Computed values

ordered SnSe0.5Te0.5 (space group R-3m, rhombohedral) / PET-MAD-S 1.6 (machine-learned potential) / volume: 29.9 Å³ per atom
Ag (space group Fm-3m, cubic) / DFT (PBE) / volume: 17.8 Å³ per atom [experiment: volume 16.87 Å³/atom (diffraction)]
KCu4S3 (space group P4/mmm) / DFT (PBEsol) / volume: 16.7 Å³ per atom
ordered Si0.5Sn0.5 (space group Iba2, orthorhombic) / rSCAN / volume: 24.8 Å³ per atom
Ba2O6SnTi (space group P4/mmm, tetragonal), (001) plane strained biaxially by -1% / DFT (PBEsol) / volume: 13.2 Å³ per atom
FeNi2 (space group I4/mmm, tetragonal) / MACE-MPA-0 (machine-learned potential) / volume: 11.3 Å³ per atom
WMoN2 (space group Pmm2) / DFT (r2SCAN) / volume: 10.2 Å³ per atom
ordered In0.2Ga0.2Al0.6N (space group R3m, rhombohedral), (0001) plane strained biaxially by +1% / MACE-MPA-0 (machine-learned potential) / volume: 12.0 Å³ per atom
ordered Cd0.2Zn0.8S0.2Se0.8 (space group Imm2, orthorhombic) / r2SCAN+D3(BJ) / volume: 22.8 Å³ per atom
HfO7Sr3Ti (space group I4mm, tetragonal) / SevenNet-l3i5 (machine-learned potential) / volume: 14.2 Å³ per atom
Cd6Se5Te (space group Cm, monoclinic), (100) plane strained biaxially by +0.8% / PET-MAD-S 1.6 (machine-learned potential) / volume: 30.1 Å³ per atom
Co3NiGe4 (space group R3), +0.8% biaxial strain in the (0001) plane / PET-OMAD-S (machine-learned potential) / volume: 12.1 Å³ per atom
Ti2Ru4PtAl3 (space group R3m), -1.5% uniaxial strain along [0001] / PET-OMat-S (machine-learned potential) / volume: 14.0 Å³ per atom
Al3B5N8 (space group Amm2), at 6 GPa / r2SCAN+rVV10 / volume: 9.6 Å³ per atom
CoP (space group Fm-3m, cubic) / PET-OMat-S (machine-learned potential) / volume: 12.4 Å³ per atom [experiment: CoP (Pnma): volume 11.66 Å³/atom (diffraction)]
W2SSe2Te (space group P3m1), P3m1 order with 13% unlike pairs / SevenNet-l3i5+D3(BJ) (machine-learned potential) / volume: 20.5 Å³ per atom